With revPBE, we obtain for GeSiO4 (Cmmm) a mean atomic volume of 9 A^3/atom.
Calculations on Ti (Im-3m) with DFT-PBE yield a density of electronic states g(E) within roughly 0.2 eV on either side of the Fermi level of 2.303 states/eV per atom and an avg. Fermi velocity v_F of 2.975 10⁵ m/s.
Calculations on PdCo2RuGe2 (P-6m2) with DFT-PBE (remark: doubtful) yield a magnetization M of 0.4 μB/atom.
Calculations on GeSc2Te4 (I-4m2) with DFT-PBEsol yield a formation enthalpy of -0.8 eV atom⁻¹.
Calculations on Sn2SeCTe5 (P3m1) with optB88-vdW yield a formation enthalpy of 0.4 eV atom⁻¹.
With DFT-PBE, we obtain for LuAu3Al7 (R-3c) a unit-cell parameter a of 8.070 Å, a lattice parameter c of 21.06 Å, a volumetric mass density of 8.007 g/cm3 and an average nearest-neighbour interatomic distance of 2.648 Å. In experiments on it, a = 7.991, c = 20.913 Å (diffraction).
With GFN1-xTB (tight binding), we obtain for wurtzite InP a mean atomic volume of 27 A^3/atom. When InP (F-43m) is measured, the volume is 25.41 Å³/atom (diffraction).
Calculations on Mg2CdZnS4 (P4/mmm) with DFT-r2SCAN (remark: doubtful) yield a density of electronic states g(E) within roughly 0.2 eV on either side of the Fermi level of 0.018 states/eV per atom.
Calculations on GaAlSb2 (P3m1) ((11-20) in-plane biaxial strain of +2%) with MACE-MPA-0 (machine-learned potential) (remark: without LO-TO splitting) yield a highest optical phonon frequency at Γ of 269 1/cm.
Calculations on CdHg2Zn2S5 (Imm2) ((010) in-plane biaxial strain of -1.5%) with PET-MAD-S 1.6 (machine-learned potential) yield a strain energy per atom of 3.008 meV/atom and an average in-plane stress (tensile positive) of -1.399 GPa.
With PBE+D3(BJ), we obtain for CuSnO2 (P4mm) (+1.5% uniaxial deformation along [100]) a calculated energy band gap of 0.0 eV.
With DFT (LDA), we obtain for Os2Ge3 (P-4c2) a mean atomic volume of 15 A^3/atom. In the lab, it shows a volume of 15.02 Å³/atom (diffraction).
Calculations on Pd2GeSi (P21/m) with DFT-PBE (remark: doubtful: it includes the strain energy of another functional's geometry) yield a formation enthalpy of -0.5 eV atom⁻¹.
With DFT-PBE, we obtain for V3Ni2Ge (Fd-3m) a highest spin magnetic moment among all atomic sites of 0.900 μB.
Calculations on W2Nb2GeSi7 (Pm) with DFT-PBEsol yield a calculated energy band gap of 0.0 eV.
Calculations on Zr5TiN6 (Pmmm) (-2% biaxial strain in the (001) plane) with DFT-PBEsol yield a calculated energy band gap of 0.0 eV.
Calculations on Li2AgCl3 (Immm) ((100) in-plane biaxial strain of +1.6%) with DFT-PBEsol yield a unit-cell parameter a of 3.616 Å, a unit cell dimension b of 5.321 Å, a lattice parameter c of 11.37 Å, a volumetric mass density of 3.464 g/cm3, an average nearest-neighbour interatomic distance of 2.553 Å and a distance from lithium to the closest atom in its first coordination shell of 2.509 Å.
Calculations on SrF2 (Pmc21) with DFT-PBE yield a mean atomic volume of 18 A^3/atom. Measurements on SrF2 (Fm-3m) find a volume of 15.54 Å³/atom (diffraction).
With DFT (LDA), we obtain for CO2 (Fd-3m) a calculated energy band gap of 3.9 eV.
With DFT-PBEsol, we obtain for Hg4TeSe3 (P-43m) a formation enthalpy of -0.2 eV atom⁻¹.
Calculations on B1 PbTe (+1% uniaxial deformation along [001]) with PET-OMAD-S (machine-learned potential) yield a strain energy per atom of 1.103 meV/atom and a uniaxial stress (+ tensile, − compressive) of 1.035 GPa.
With GLLB-SC, we obtain for ScNaF4 (R-3m) (+0.8% uniaxial strain along [0001]) a calculated energy band gap of 10.6 eV.
Calculations on cubic PbTiO3 (Pm-3m) (starting symmetry: Pmmm) with DFT-PBE yield a mean atomic volume of 13 A^3/atom. Experimentally, PbTiO3 (P4mm) has a volume of 12.68 Å³/atom (298 K, diffraction).
With DFT-r2SCAN, we obtain for YPdAlO4 (I4mm) (remark: doubtful) a density of electronic states g(E) within roughly 0.2 eV on either side of the Fermi level of 0.070 states/eV per atom.
With PBE+U, we obtain for Sr3Ni2MoO9 (P63/mmc) a formation enthalpy of -2.2 eV atom⁻¹.
Calculations on TaNb2N3 (Amm2) (+1.5% uniaxial deformation along [010]) with DFT-PBEsol yield a maximum first-shell N–neighbour separation r_max of 2.232 Å and an average lateral strain of -0.346 %.
With WC, we obtain for an ultrathin sheet of PbSeO3 an effective mass of electrons of 0.49 mₑ.
Calculations on PbZn2SeTe2 (Imm2) with DFT-r2SCAN yield a mean atomic volume of 32 A^3/atom.
With DFT-r2SCAN, we obtain for Au3Bi (Fm-3m) an avg. Fermi velocity v_F of 11.05 10⁵ m/s.
Calculations on GaAl3N4 (C2/m) ((001) in-plane biaxial strain of -1%) with DFT-PBEsol yield a maximum first-shell Ga–neighbour separation r_max of 1.921 Å and a perpendicular strain ε_⊥ along the (001) normal of 0.589 %.
With PET-OMAD-S (machine-learned potential), we obtain for VNb2N3 (P-62m) a formation enthalpy of -1.3 eV atom⁻¹.
Calculations on ScInCS (P3m1) with PBE+D3(BJ) (remark: without LO-TO splitting) yield a highest optical phonon frequency at Γ of 616 1/cm.